body-centered cubic Mo, under an applied pressure of 8 GPa; r2SCAN meta-GGA; mean atomic volume: 15.2 A^3/atom; vs expt.: Mo (Im-3m) at ambient pressure: volume = 15.58 Å³/atom (diffraction)
Ba2NiWO6 (Fm-3m); SevenNet-l3i5 (machine-learned potential); mean atomic volume: 13.8 A^3/atom; vs expt.: volume = 13.12 Å³/atom (diffraction)
Mo3ReS8 (Imm2), under biaxial strain of -1% in the (010) plane; GFN1-xTB (tight binding) (remark: doubtful: it relaxed to a cell whose proportions differ from the given one's by over 8%); mean atomic volume: 17.4 A^3/atom
ZrTaC2 (Imma); DFT (PBEsol); mean atomic volume: 11.7 A^3/atom
TiAl2 (Cmmm), +0.75% biaxial strain in the (001) plane; DFT (PBEsol); mean atomic volume: 15.7 A^3/atom; vs expt.: unstrained TiAl2 (Cmmm): volume = 16.09 Å³/atom (diffraction)
Si3GeO8 (Pmmm), +1.5% uniaxial deformation along [100]; rigid-ion Morse (force field); mean atomic volume: 8.6 A^3/atom
W3MoSe3Te5 (Pm); r2SCAN+D3(BJ); mean atomic volume: 24.2 A^3/atom
Bi4PO4Cl (C2/m), under biaxial strain of -3% in the (001) plane; MACE-MPA-0 (machine-learned potential); mean atomic volume: 19.5 A^3/atom